* LuMn$_{2}$O$_{5}$(OH) (space group Cm), pH: 14: derived from a Pourbaix diagram (r2SCAN, with tabulated energies of ions and oxides) highest energy above the Pourbaix hull per Mn atom at pH 14 for potentials from 0.6 to 1.5 V 0.59 eV
* Ca$_{2}$Mn$_{3}$O$_{8}$ (space group C2/m): derived from a Pourbaix diagram (r2SCAN+U, with tabulated energies of ions and oxides) highest energy above the Pourbaix hull per Mn atom at pH 14 for potentials from 0.6 to 1.5 V 0.44 eV